DFT results

Rb2Zn5As4 (Cmcm) was studied in r2SCAN meta-GGA, where its compression modulus equals 51 GPa.
Within r2SCAN meta-GGA, the (011) surface of Sc2Hf3Ge4 (Pnma) is found to have a vacuum work function of 4.1 eV.
Within r2SCAN meta-GGA, ScRhGe (#189) is found to have a modulus of elasticity in shear of 79 GPa and a Young's modulus of 202 GPa.
When CrVO4 (Cmcm) is measured, the volume is 11.38 Å³/atom (diffraction). orthorhombic CrVO4 (Cmcm) was studied in r2SCAN meta-GGA, where its volume per atom equals 11 Å³ per atom.
Within r2SCAN+rVV10, Sc2BiSe (#166) is found to have a density of 6.75 g/cc, a formation energy ΔEcp relative to the most competing phases of 47 meV per atom, a cohesive energy of 4.73 eV atom⁻¹ and a D(EF) of 0.51 per eV per atom.
Within HSE06 hybrid DFT, La2Pt2O7 (#227) is found to have a phonon thermal conductivity in the direction of highest conductivity at 300 K from HSE06 Boltzmann transport calculations of 13.09 W/mK.
Ag2ZrTeO6 (R-3) was studied in PBE0, where its net magnetic moment μ equals 0.0 μB/atom.
antiperovskite La3InO (spin-orbit: if heavy) was studied in phonons alone in r2SCAN, at 300 K, where its ρph(300 K) equals 26.64 uOhm cm and its electronic mean free path ℓ at T = 300 K from r²SCAN, with any spin–orbit coupling correction included equals 7.5 nm.
Within HSE06 hybrid DFT, CuHg2BS4 (I-4) is found to have a calculated bandgap of 1.3 eV.
Within PBEsol+DMFT at 600 K with U = 5 eV and no U on the anions, Fe9O10 (#2) (u: 5.0, double counting: following, bands: pbesol, kelvin: 600, wavelength: 633) (remark: with a gap that is probably too wide) is found to have a reflectance at a wavelength of 633 nm from dynamical mean-field theory of 16 %, an optical absorption coefficient α at λ = 633 nm (DMFT) of 2.8 per μm, a photon energy at which an insulator's DMFT absorption coefficient reaches 5 μm⁻¹ of 2.5 eV and an α_sol (200 nm insulator film, DMFT) of 30.5 %.
The (112) surface of YCuSb2 (#129) was studied in DFT (PBEsol), where its vacuum work function equals 4.3 eV.
The (001) surface of Zr3CdO (Cmcm) was studied in r2SCAN meta-GGA, where its surface energy σ equals 1.7 J/m^2.
Within HSE06 hybrid DFT, Mg2TaN3 (Cmc21) is found to have a calculated smallest valence-to-conduction band separation at the same k-point of 4.33 eV and a calculated E_gap with SO coupling of 4.14 eV.
LaCdSbO (#129) was studied in HSE06 hybrid DFT, where its calculated smallest valence-to-conduction band separation at the same k-point equals 1.47 eV, its density equals 7.00 g/cc and its formation energy ΔEcp relative to the most competing phases equals -21 meV per atom.
Within r2SCAN+U, CuV6O15 (#1) (remark: the magnetic order is undecided) is found to have a net magnetic moment μ of 0.0 μB/atom.
Within r2SCAN+rVV10, the (211) surface of Hf3Si2 (#127) is found to have a surface energy σ of 2.4 J/m^2.